DFT results

- Hf2PtS6 (space group P-3m1, No. 164): r²SCAN+D3(BJ) mean atomic volume 21.1 A^3/atom
- rock salt BaO (space group Fm-3m, No. 225), strained +1.5% in shear between [001] and [110]: DFT (PBEsol) lowest zone-centre optic mode frequency (negative when imaginary) 77.80 cm^-1
- K2Ca2PAs (space group P4mm, No. 99): DFT (PBEsol) mean atomic volume 31.6 A^3/atom
- D022 NbGa3: r2SCAN meta-GGA mean atomic volume 15.7 A^3/atom [experiment: volume 15.69 Å³/atom (diffraction)]
- tetragonal ZrO2: PET-MAD-S 1.6+D3(BJ) (machine-learned potential) average lattice thermal conductivity at 300 K 4.812 W m⁻¹ K⁻¹, lattice thermal conductivity perpendicular to the c axis at 300 K 5.366 W m⁻¹ K⁻¹, κph ∥ c at 300 K 3.703 W m⁻¹ K⁻¹, direction-averaged lattice contribution to the thermal conductivity at 300 K with every element isotopically pure 4.826 W m⁻¹ K⁻¹ [experiment: thermal conductivity 2.5 W/(m K) (tetragonal, ceramic, 293 K, Y2O3-stabilised (Y-TZP)), thermal conductivity 2.3 W/(m K) (TZP ceramic)]
- Ge3Si11 (space group R3m, No. 160): HSEsol+SOC theoretical minimum direct band gap 1.846 eV
- ordered FeAl1.5Ga0.5 (space group C2, No. 5), +1% (001) biaxial strain: HSE06 hybrid DFT theoretical minimum direct band gap 1.089 eV, energy difference ΔE with respect to the unstrained lattice 2.500 meV atom⁻¹, direction-averaged in-plane stress σip (positive for tension) 3.151 GPa
- Al5P2As2Bi (space group R3m, No. 160): r2SCAN meta-GGA mean atomic volume 23.5 A^3/atom
- LuSbO4 (space group I41/a): HISS mean atomic volume 12.0 A^3/atom
- SiF4 (space group I-43m, No. 217), P = 2 GPa: HSE06+D3 theoretical minimum direct band gap 11.14 eV
- ordered Si0.5Ge0.5O2 (space group P1, No. 1): MACE-MPA-0 (machine-learned potential) formation energy -2.37 eV atom⁻¹
- LiIrNiGa (space group Imm2, No. 44): BEEF-vdW mean atomic volume 12.6 A^3/atom
- Ru3Pt2Ni (space group P4/mmm), +1.5% biaxial strain in the (100) plane: DFT-LDA N(E) within ~0.2 eV of EF 1.334 states/eV per atom, energy difference ΔE with respect to the unstrained lattice 10.83 meV atom⁻¹, direction-averaged in-plane stress σip (positive for tension) 8.309 GPa
- K2SeI4 (space group I4/mmm, No. 139), strained +1.12% in shear between [001] and [110]: WC theoretical energy gap 1.36 eV
- GaSeI (space group P2_1/m, No. 11): HSE06+D3 (remark: without LO-TO splitting) top zone-centre optical mode 296 cm^-1
- body-centered cubic Mo, under uniaxial strain of +3% in the [001] direction: AM05 N(E) within ~0.2 eV of EF 0.638 states/eV per atom, mean magnitude of the group velocity on the Fermi surface 7.772 10⁵ m/s, direction-averaged ωp 8.638 eV, basal-plane Drude plasma energy ħω_p 8.664 eV, Drude ħω_p (c-axis component) 8.585 eV, direction-averaged ρλ 6.006 10⁻¹⁶ Ω m² [experiment: Mo (Im-3m): product of resistivity and mean free path 7.7 10⁻¹⁶ Ω m² (film, 295 K, by Fuchs' model, Fuchs-Sondheimer fit of resistivity against thickness); unstrained Mo (Im-3m): plasma energy 7.5 eV, plasma energy 7.2 eV (295 K, Drude fit), plasma energy 5.78 eV (from infrared Drude fit, optical)]